rhombohedral CdZn3SeTe3 [R3m, No. 160], at a pressure of 2 GPa / GGA-PBEsol / volume: 27.0 Å³/atom
tetragonal AgCd2AlS4 [I-42m, No. 121] / GGA-PBEsol / shear modulus (Hill average): 19.33 GPa / Young's modulus (Hill average): 52.90 GPa / elastic constant C11: 83.74 GPa / elastic constant C12: 59.61 GPa / elastic constant C13: 59.15 GPa
tetragonal Rb2Na2STe [P4mm, No. 99] / HLE17 (remark: doubtful) / hole mass (harmonic mean over directions): 1.500 m_e
orthorhombic AuCuSb2 [Amm2, No. 38] / MS-PBEl / density of states within about 0.2 eV of the Fermi level: 0.322 states/eV per atom / mean Fermi velocity: 7.970 10⁵ m/s
Mo2Sn3Si [Fmm2] / GGA-PBEsol (remark: without LO-TO splitting) / highest zone-center phonon: 257 cm-1
CaSc2ZrO6 [R3], at 2.5 GPa / r²SCAN+D3(BJ) / static dielectric constant: 16.4
tetragonal SrMg2H6 [P4/mmm, No. 123], at a pressure of 8 GPa / HSE06 / volume: 11.0 Å³/atom
cubic Nb3CrC4 [Pm-3m, No. 221], biaxial ε∥ = -1%, (001) plane / LDA (VWN) / magnetic moment: 0.24 μB/atom
211 MAX phase Ta2AlC / rMS-RPBEl / density of states within about 0.2 eV of the Fermi level: 0.339 states/eV per atom
monoclinic Fe2CoPt6Ni3 [C2/m, No. 12] / r²SCAN+rVV10 / formation energy: -0.25 eV/atom
RbNaLi2Te2 [P4mm] / PET-OMat-S (machine-learned potential) / elastic constant C44: 5.55 GPa / Poisson's ratio (Hill average): 0.150 / longitudinal speed of sound in a polycrystal: 2.521 km/s / transverse speed of sound in a polycrystal: 1.618 km/s / elastic Debye temperature: 168.2 K
rhombohedral MgHg3S3Se [R3m, No. 160], fixed CdHg3S3Se cell / HSE06 / theoretical band gap: 0.46 eV
rhombohedral Al4C3, strained +1.12% in shear between [1-100] and [0001] / r²SCAN (remark: without LO-TO splitting) / highest zone-center phonon: 883 cm-1 [measured: Al4C3 (R-3m): highest zone-centre phonon 864 cm⁻¹ (the highest of six Raman-active modes, at room temperature, by Raman spectroscopy, on a powder)]
trigonal Cd4Hg2STe5 [P3m1, No. 156], biaxial ε∥ = -1%, (0001) plane / PET-OMAD-S (machine-learned potential) (remark: without LO-TO splitting) / highest zone-center phonon: 262 cm-1
tetragonal CdSm2Y [P4mm, No. 99] / PBEsol+SOC / magnetic moment: 3.34 μB/atom
SrAuCuGe2 [I-4m2], +2.25% biaxial strain in the (001) plane, other dimensions held / GGA-PBEsol / mean distance to the nearest neighbour: 2.736 Å / shortest distance from Sr to its first shell of neighbours: 3.391 Å / longest distance from Sr to its first shell of neighbours: 3.410 Å
trigonal CoPdAg2In [P3m1, No. 156], biaxial ε∥ = +1.6%, (0001) plane / GGA-PBEsol / volume: 17.8 Å³/atom
tetragonal Hf3Ru2Pd [P4/mmm, No. 123] / GGA-PBEsol / resistivity times mean free path, ρλ (in the basal plane): 12.46 10⁻¹⁶ Ω m² / resistivity times mean free path, ρλ (along c): 9.166 10⁻¹⁶ Ω m² / Poisson's ratio (Hill average): 0.340 / longitudinal speed of sound in a polycrystal: 4.527 km/s / transverse speed of sound in a polycrystal: 2.228 km/s / elastic Debye temperature: 289.9 K
rhombohedral Y2SeH4 [R-3m, No. 166] / MACE-MPA-0 (machine-learned potential) / elastic constant C44: 45.59 GPa / Poisson's ratio (Hill average): 0.201 / longitudinal speed of sound in a polycrystal: 5.564 km/s / transverse speed of sound in a polycrystal: 3.405 km/s / elastic Debye temperature: 479.7 K
hexagonal Sr2AuCuAs2 [P-6m2, No. 187] / HSE06 / formation energy: -0.96 eV/atom
Pt2Mo-type MoNi2 [Immm, No. 71] / GGA-PBEsol / formation energy: -0.11 eV/atom
orthorhombic Ag2CdPbSe2Te2 [Fmm2, No. 42] / PET-OMAD-S (machine-learned potential) / formation energy: -0.13 eV/atom
orthorhombic CdZnSeTe [Pmm2, No. 25], biaxial ε∥ = +1%, (001) plane / SOGGA / volume: 27.9 Å³/atom
tetragonal Co2NiZnN [P4/mmm, No. 123] / r²SCAN-L / magnetic moment: 0.52 μB/atom